| formula | symmetry | system | theory | result | expt. |
|---|---|---|---|---|---|
| LuNi4Si4Y | No. 12 | -0.75% biaxial strain in the (001) plane | GGA-PBEsol | lattice constant a 10.10 Å; lattice parameter b 3.876 Å; unit-cell edge length c 7.839 Å; density 7.145 g/cm3; mean distance to the closest neighbouring atom 2.404 Å; shortest Si nearest-neighbour distance 2.255 Å | - |
| AsGa2N | No. 160 | +1.5% uniaxial strain along [1-100] | GGA-PBE | lattice constant a 3.671 Å; unit-cell edge length c 18.24 Å; density 5.403 g/cm3; mean distance to the closest neighbouring atom 2.116 Å; shortest Ga nearest-neighbour distance 1.966 Å; longest center-to-vertex distance in the Ga coordination polyhedron 2.207 Å | - |
| WRuIrCo | Pmmm | -0.75% uniaxial strain along [100] | GGA-PBEsol | lattice constant a 3.683 Å; lattice parameter b 3.745 Å; unit-cell edge length c 3.826 Å; density 16.87 g/cm3; mean distance to the closest neighbouring atom 2.626 Å; shortest Ir nearest-neighbour distance 2.626 Å | - |
| Sn3GeO4 | Cm | at 1.5 GPa | rev-vdW-DF2 | lattice constant a 4.881 Å; lattice parameter b 4.630 Å; unit-cell edge length c 11.52 Å; density 6.287 g/cm3; mean distance to the closest neighbouring atom 2.078 Å; shortest Ge nearest-neighbour distance 1.946 Å | - |
| ordered In0.5Ga1.5O3 | No. 146 | - | GGA-PBE | lattice constant a 5.189 Å; unit-cell edge length c 13.88 Å; density 6.462 g/cm3; mean distance to the closest neighbouring atom 1.975 Å; shortest In nearest-neighbour distance 2.112 Å; longest center-to-vertex distance in the In coordination polyhedron 2.286 Å | - |
| CdMgO6Zn4 | No. 156 | - | GGA-PBE | lattice constant a 3.329 Å; unit-cell edge length c 16.24 Å; density 5.265 g/cm3; mean distance to the closest neighbouring atom 2.009 Å; shortest Zn nearest-neighbour distance 1.979 Å; longest center-to-vertex distance in the Zn coordination polyhedron 2.024 Å | - |
| Al4Cu2Ni3Pt | No. 156 | - | GGA-PBEsol | lattice constant a 4.000 Å; unit-cell edge length c 9.805 Å; density 7.410 g/cm3; mean distance to the closest neighbouring atom 2.386 Å | - |
| BiLi2NbO6 | No. 146 | +1.5% uniaxial strain along [0001] | GGA-PBEsol | lattice constant a 5.199 Å; unit-cell edge length c 14.22 Å; density 6.164 g/cm3; mean distance to the closest neighbouring atom 1.971 Å; shortest O nearest-neighbour distance 1.928 Å; longest center-to-vertex distance in the O coordination polyhedron 2.354 Å | - |
| Na2O6Si2Zn | No. 43 | +1.5% uniaxial strain along [010] | GGA-PBE | lattice constant a 7.196 Å; lattice parameter b 21.98 Å; unit-cell edge length c 7.494 Å; density 2.954 g/cm3; mean distance to the closest neighbouring atom 1.785 Å; shortest Zn nearest-neighbour distance 1.963 Å | Na2O6Si2Zn (Fdd2): a = 7.12, b = 21.503, c = 7.4 Å (diffraction, on the paper's own axes); unstrained Na2O6Si2Zn (zinc chkalovite, Fdd2): density = 3.1 g/cm³ |
| thenardite (sodium sulfate) | - | +1.5% biaxial strain in the (001) plane | r²SCAN | lattice constant a 5.924 Å; lattice parameter b 9.835 Å; unit-cell edge length c 12.16 Å; density 2.664 g/cm3; mean distance to the closest neighbouring atom 1.717 Å; shortest Na nearest-neighbour distance 2.306 Å | Na2SO4 (Fddd): a = 5.868, b = 9.829, c = 12.302 Å (diffraction, on the paper's own axes); unstrained Na2SO4 (thenardite, Fddd): density = 2.7 g/cm³ (specific gravity) |
| Sn2WMoS8 | Pmm2 | -4.5% biaxial strain in the (100) plane | rVV10 | lattice constant a 3.502 Å; lattice parameter b 11.21 Å; unit-cell edge length c 6.177 Å; density 5.300 g/cm3; mean distance to the closest neighbouring atom 2.463 Å; shortest Sn nearest-neighbour distance 2.671 Å | - |
| ordered Zr0.75Hf0.25O2 | No. 166 | at 5 GPa | GGA-PBEsol | lattice constant a 3.553 Å; unit-cell edge length c 34.81 Å; density 7.596 g/cm3; mean distance to the closest neighbouring atom 2.170 Å; shortest Zr nearest-neighbour distance 2.177 Å; longest center-to-vertex distance in the Zr coordination polyhedron 2.186 Å | - |
| ScGaAl2N4 | P-42m | - | GGA-PBEsol | lattice constant a 4.511 Å; unit-cell edge length c 4.563 Å; density 4.017 g/cm3; mean distance to the closest neighbouring atom 1.938 Å; shortest N nearest-neighbour distance 1.913 Å; longest center-to-vertex distance in the N coordination polyhedron 2.052 Å | - |
| BaHfO6SrTi | No. 47 | -1.5% uniaxial strain along [001] | GGA-PBE | lattice constant a 4.122 Å; lattice parameter b 5.790 Å; unit-cell edge length c 5.680 Å; density 6.704 g/cm3; mean distance to the closest neighbouring atom 2.172 Å; shortest Ti nearest-neighbour distance 1.971 Å | - |
| Ti3PtSi4 | Pm | +1.5% uniaxial strain along [010] | GGA-PBE | lattice constant a 4.950 Å; lattice parameter b 3.788 Å; unit-cell edge length c 6.392 Å; density 6.251 g/cm3; mean distance to the closest neighbouring atom 2.490 Å; shortest Si nearest-neighbour distance 2.454 Å | - |
| Sn5SiGe6 | P31m | +1% biaxial strain in the (0001) plane | GGA-PBE | lattice constant a 7.537 Å; unit-cell edge length c 7.048 Å; density 5.064 g/cm3; mean distance to the closest neighbouring atom 2.589 Å; shortest Sn nearest-neighbour distance 2.674 Å; longest center-to-vertex distance in the Sn coordination polyhedron 2.735 Å | - |